{"formula": "Zr₂Si", "sg": "#129", "xc": "PET-MAD-S 1.6 (machine-learned potential)", "elastic constant C44 [GPa]": 62.28, "Poisson's ratio (Hill average)": 0.309, "longitudinal speed of sound in a polycrystal [km/s]": 5.438, "transverse speed of sound in a polycrystal [km/s]": 2.858, "elastic Debye temperature [K]": 351.6}
{"formula": "ordered Hg₀.₇₅Zn₀.₂₅Se₀.₅Te₀.₅", "sg": "#156", "xc": "Stillinger-Weber (force field)", "elastic constant C44 [GPa]": 16.92, "highest zone-centre vibration of the computed cell [cm⁻¹]": 286.9, "Poisson's ratio (Hill average)": 0.338, "longitudinal speed of sound in a polycrystal [km/s]": 3.111, "transverse speed of sound in a polycrystal [km/s]": 1.541, "elastic Debye temperature [K]": 166.6}
{"formula": "MoCoRhAl3", "sg": "P4/mmm", "case": "1 + 1 superlattice", "xc": "SevenNet-l3i5 (machine-learned potential)", "remark": "doubtful: it relaxed to a cell whose proportions differ from the given one's by over 8%", "elastic constant C44 [GPa]": 93.77, "Poisson's ratio (Hill average)": 0.371, "longitudinal speed of sound in a polycrystal [km/s]": 6.107, "transverse speed of sound in a polycrystal [km/s]": 2.766, "elastic Debye temperature [K]": 389.2}
{"formula": "Pb₂Sr", "sg": "#164", "xc": "PET-OMAD-S (machine-learned potential)", "elastic constant C44 [GPa]": 21.10, "Poisson's ratio (Hill average)": 0.327, "longitudinal speed of sound in a polycrystal [km/s]": 2.381, "transverse speed of sound in a polycrystal [km/s]": 1.207, "elastic Debye temperature [K]": 124.6}
{"formula": "Al₂CoTi₂", "sg": "#107", "xc": "EAM (force field)", "elastic constant C44 [GPa]": 43.63, "Poisson's ratio (Hill average)": 0.334, "longitudinal speed of sound in a polycrystal [km/s]": 5.560, "transverse speed of sound in a polycrystal [km/s]": 2.774, "elastic Debye temperature [K]": 368.2}
{"formula": "GaPdNiSrSi", "sg": "#129", "case": "(1+1) SL", "xc": "SevenNet-0 (machine-learned potential)", "elastic constant C44 [GPa]": 23.21, "highest zone-centre vibration of the computed cell [cm⁻¹]": 283.5, "Poisson's ratio (Hill average)": 0.400, "longitudinal speed of sound in a polycrystal [km/s]": 4.218, "transverse speed of sound in a polycrystal [km/s]": 1.725, "elastic Debye temperature [K]": 220.4}
{"formula": "Zr4Ni", "sg": "I4/m", "xc": "MACE-MPA-0 (machine-learned potential)", "elastic constant C44 [GPa]": 30.79, "highest zone-centre vibration of the computed cell [cm⁻¹]": 153.3, "Poisson's ratio (Hill average)": 0.359, "longitudinal speed of sound in a polycrystal [km/s]": 4.649, "transverse speed of sound in a polycrystal [km/s]": 2.178, "elastic Debye temperature [K]": 266.6}
{"formula": "CoRhMo₂", "sg": "#123", "xc": "SevenNet-l3i5 (machine-learned potential)", "elastic constant C44 [GPa]": 93.89, "highest zone-centre vibration of the computed cell [cm⁻¹]": 223.1, "Poisson's ratio (Hill average)": 0.405, "longitudinal speed of sound in a polycrystal [km/s]": 5.528, "transverse speed of sound in a polycrystal [km/s]": 2.211, "elastic Debye temperature [K]": 310.6}
{"formula": "FeLaGe", "sg": "#129", "xc": "MACE-MPA-0 (machine-learned potential)", "elastic constant C44 [GPa]": 18.07, "highest zone-centre vibration of the computed cell [cm⁻¹]": 223.8, "Poisson's ratio (Hill average)": 0.259, "longitudinal speed of sound in a polycrystal [km/s]": 3.471, "transverse speed of sound in a polycrystal [km/s]": 1.981, "elastic Debye temperature [K]": 238.6}
{"formula": "ordered Sr₀.₅Ca₀.₅AgP", "sg": "#164", "xc": "DFT-PBEsol", "elastic constant C44 [GPa]": 34.89, "highest zone-centre vibration of the computed cell [cm⁻¹]": 264.3, "Poisson's ratio (Hill average)": 0.251, "longitudinal speed of sound in a polycrystal [km/s]": 4.794, "transverse speed of sound in a polycrystal [km/s]": 2.764, "elastic Debye temperature [K]": 329.2}
{"formula": "TaNbAu8Ag2", "sg": "P4/mmm", "case": "1 + 1 superlattice", "xc": "PET-MAD-S 1.6 (machine-learned potential)", "elastic constant C44 [GPa]": 40.54, "Poisson's ratio (Hill average)": 0.375, "longitudinal speed of sound in a polycrystal [km/s]": 3.272, "transverse speed of sound in a polycrystal [km/s]": 1.463, "elastic Debye temperature [K]": 188.6}
{"formula": "ordered LaZr₀.₅Ti₀.₅Si", "sg": "#115", "xc": "MACE-MPA-0 (machine-learned potential)", "elastic constant C44 [GPa]": 15.15, "Poisson's ratio (Hill average)": 0.316, "longitudinal speed of sound in a polycrystal [km/s]": 3.937, "transverse speed of sound in a polycrystal [km/s]": 2.044, "elastic Debye temperature [K]": 239.0}
{"formula": "wurtzite CdTe", "sg": "P63mc", "xc": "DFT-PBEsol", "elastic constant C44 [GPa]": 11.79, "Poisson's ratio (Hill average)": 0.352, "longitudinal speed of sound in a polycrystal [km/s]": 3.218, "transverse speed of sound in a polycrystal [km/s]": 1.539, "elastic Debye temperature [K]": 158.7, "observed": "CdTe (F-43m): Poisson's ratio 0.4, Debye temperature 160 K (calorimetric, limit T to 0 K); CdTe (zincblende, F-43m): longitudinal speed of sound 3.35 km/s, transverse speed of sound 1.7 km/s (300 K)"}
{"formula": "InAuPt₂", "sg": "#139", "xc": "SevenNet-l3i5 (machine-learned potential)", "elastic constant C44 [GPa]": 47.53, "highest zone-centre vibration of the computed cell [cm⁻¹]": 149.7, "Poisson's ratio (Hill average)": 0.417, "longitudinal speed of sound in a polycrystal [km/s]": 3.601, "transverse speed of sound in a polycrystal [km/s]": 1.355, "elastic Debye temperature [K]": 177.1}
{"formula": "PtNiCo₆", "sg": "#123", "case": "(1+1) SL", "xc": "EAM (force field)", "elastic constant C44 [GPa]": 100.3, "Poisson's ratio (Hill average)": 0.352, "longitudinal speed of sound in a polycrystal [km/s]": 4.881, "transverse speed of sound in a polycrystal [km/s]": 2.330, "elastic Debye temperature [K]": 345.1}
{"formula": "Ir₂TeSeF₂", "sg": "#156", "case": "(1+1) SL", "xc": "PET-MAD-S 1.6+D3(BJ) (machine-learned potential)", "elastic constant C44 [GPa]": 18.89, "Poisson's ratio (Hill average)": 0.300}
{"formula": "HfZrB4", "sg": "P6/mmm", "case": "2 + 2 superlattice", "xc": "PET-OMat-S (machine-learned potential)", "elastic constant C44 [GPa]": 253.3, "Poisson's ratio (Hill average)": 0.127, "longitudinal speed of sound in a polycrystal [km/s]": 7.960, "transverse speed of sound in a polycrystal [km/s]": 5.201, "elastic Debye temperature [K]": 784.5}
{"formula": "wurtzite InP", "sg": "P63mc", "xc": "DFT-HSE06", "elastic constant C44 [GPa]": 29.89, "Poisson's ratio (Hill average)": 0.274, "Vickers hardness (empirical estimate) [GPa]": 5.377, "longitudinal speed of sound in a polycrystal [km/s]": 4.928, "transverse speed of sound in a polycrystal [km/s]": 2.748, "elastic Debye temperature [K]": 308.8, "observed": "InP (F-43m): Poisson's ratio 0.292 (isotropic average of measured elastic constants), nanoindentation hardness 5.1 GPa, longitudinal speed of sound 4.99 km/s, transverse speed of sound 3.1 km/s, Debye temperature 425 K (quoted as acoustic-phonon Debye temperature, approximate)"}
{"formula": "PtRuFe", "sg": "#107", "xc": "PET-OMat-S (machine-learned potential)", "remark": "not the ground state", "elastic constant C44 [GPa]": 190.2, "highest zone-centre vibration of the computed cell [cm⁻¹]": 274.6, "Poisson's ratio (Hill average)": 0.221, "longitudinal speed of sound in a polycrystal [km/s]": 5.266, "transverse speed of sound in a polycrystal [km/s]": 3.153, "elastic Debye temperature [K]": 439.3}
{"formula": "Pb₂Ba", "sg": "#164", "xc": "vdW-DF2", "elastic constant C44 [GPa]": 17.24, "Poisson's ratio (Hill average)": 0.290, "longitudinal speed of sound in a polycrystal [km/s]": 2.406, "transverse speed of sound in a polycrystal [km/s]": 1.309, "elastic Debye temperature [K]": 124.6}
{"formula": "ZnCo₂Si", "sg": "#123", "xc": "PET-OMat-S (machine-learned potential)", "elastic constant C44 [GPa]": 115.8, "highest zone-centre vibration of the computed cell [cm⁻¹]": 383.5, "Poisson's ratio (Hill average)": 0.295, "longitudinal speed of sound in a polycrystal [km/s]": 6.135, "transverse speed of sound in a polycrystal [km/s]": 3.310, "elastic Debye temperature [K]": 491.2}
{"formula": "CaRhSiN", "sg": "P4/nmm", "xc": "PET-OMat-S (machine-learned potential)", "elastic constant C44 [GPa]": 62.11, "Poisson's ratio (Hill average)": 0.305, "longitudinal speed of sound in a polycrystal [km/s]": 6.190, "transverse speed of sound in a polycrystal [km/s]": 3.276, "elastic Debye temperature [K]": 432.9}
{"formula": "Ag₂AuNi", "sg": "#160", "xc": "MACE-MPA-0 (machine-learned potential)", "elastic constant C44 [GPa]": 27.38, "highest zone-centre vibration of the computed cell [cm⁻¹]": 193.5, "Poisson's ratio (Hill average)": 0.363, "longitudinal speed of sound in a polycrystal [km/s]": 3.499, "transverse speed of sound in a polycrystal [km/s]": 1.623, "elastic Debye temperature [K]": 214.4}
{"formula": "Zn2Ga2O5", "sg": "R3m", "xc": "MACE-MPA-0 (machine-learned potential)", "elastic constant C44 [GPa]": 49.05, "highest zone-centre vibration of the computed cell [cm⁻¹]": 621.6, "Poisson's ratio (Hill average)": 0.364, "longitudinal speed of sound in a polycrystal [km/s]": 6.194, "transverse speed of sound in a polycrystal [km/s]": 2.866, "elastic Debye temperature [K]": 426.9}
{"formula": "AuAgTa₆", "sg": "#123", "case": "(1+1) SL", "xc": "EAM (force field)", "elastic constant C44 [GPa]": 76.31, "Poisson's ratio (Hill average)": 0.357, "longitudinal speed of sound in a polycrystal [km/s]": 3.955, "transverse speed of sound in a polycrystal [km/s]": 1.866, "elastic Debye temperature [K]": 237.1}
{"formula": "SmLiTe₂", "sg": "#166", "xc": "SevenNet-l3i5 (machine-learned potential)", "elastic constant C44 [GPa]": 9.38, "highest zone-centre vibration of the computed cell [cm⁻¹]": 193.0, "Poisson's ratio (Hill average)": 0.327, "longitudinal speed of sound in a polycrystal [km/s]": 2.968, "transverse speed of sound in a polycrystal [km/s]": 1.506, "elastic Debye temperature [K]": 162.5}
{"formula": "BiInSe₂", "sg": "#166", "xc": "PET-OMAD-S+D3(BJ) (machine-learned potential)", "elastic constant C44 [GPa]": 37.43, "Poisson's ratio (Hill average)": 0.357, "longitudinal speed of sound in a polycrystal [km/s]": 3.073, "transverse speed of sound in a polycrystal [km/s]": 1.450, "elastic Debye temperature [K]": 163.9}
{"formula": "rutile SnO₂", "xc": "DFT-HSE06", "elastic constant C44 [GPa]": 100.8, "Poisson's ratio (Hill average)": 0.293, "longitudinal speed of sound in a polycrystal [km/s]": 7.046, "transverse speed of sound in a polycrystal [km/s]": 3.809, "elastic Debye temperature [K]": 552.0, "observed": "C44 103 GPa (single crystal, ultrasonic pulse superposition), Poisson's ratio 0.294 (rutile, 298 K, Hill average from single-crystal constants, ultrasonic pulse), longitudinal speed of sound 6.95 km/s (cassiterite), transverse speed of sound 3.75 km/s (polycrystal, ultrasonic), Debye temperature 563 K (rutile)"}
{"formula": "TiCrMo2C2N2", "sg": "P-3m1", "case": "2 + 2 superlattice", "xc": "PET-OMat-S (machine-learned potential)", "elastic constant C44 [GPa]": 200.3, "Poisson's ratio (Hill average)": 0.240, "longitudinal speed of sound in a polycrystal [km/s]": 8.902, "transverse speed of sound in a polycrystal [km/s]": 5.204, "elastic Debye temperature [K]": 806.4}
{"formula": "ZrTiIr4Cu2", "sg": "P4/mmm", "case": "1 + 1 superlattice", "xc": "PET-OMat-S (machine-learned potential)", "elastic constant C44 [GPa]": 120.7, "Poisson's ratio (Hill average)": 0.306, "longitudinal speed of sound in a polycrystal [km/s]": 4.875, "transverse speed of sound in a polycrystal [km/s]": 2.575, "elastic Debye temperature [K]": 350.2}
{"formula": "Pd₃Co₄Fe", "sg": "#139", "xc": "MACE-MPA-0 (machine-learned potential)", "elastic constant C44 [GPa]": 106.7, "highest zone-centre vibration of the computed cell [cm⁻¹]": 216.4, "Poisson's ratio (Hill average)": 0.303, "longitudinal speed of sound in a polycrystal [km/s]": 5.441, "transverse speed of sound in a polycrystal [km/s]": 2.894, "elastic Debye temperature [K]": 410.0}
{"formula": "ordered Y₃Ru₂Zn₀.₅Cd₀.₅", "sg": "#123", "case": "(1+1) SL", "xc": "PET-OMAD-S (machine-learned potential)", "elastic constant C44 [GPa]": 35.51, "Poisson's ratio (Hill average)": 0.309, "longitudinal speed of sound in a polycrystal [km/s]": 4.280, "transverse speed of sound in a polycrystal [km/s]": 2.252, "elastic Debye temperature [K]": 274.1}